First-principles data

Task: estimate the hybrid DFT (HSE06) result for tetragonal ZrZnAg (P4/nmm, #129).
Answer: atomic volume 19 A^3/atom

Q: What does HSE06+D3(BJ) give for downeyite (SeO2) (-3% (001) biaxial strain)?
A: The atomic volume is 14 A^3/atom.
As measured, unstrained SeO2 (P42/mbc) has a volume of 14.75 Å³/atom (286 K, diffraction).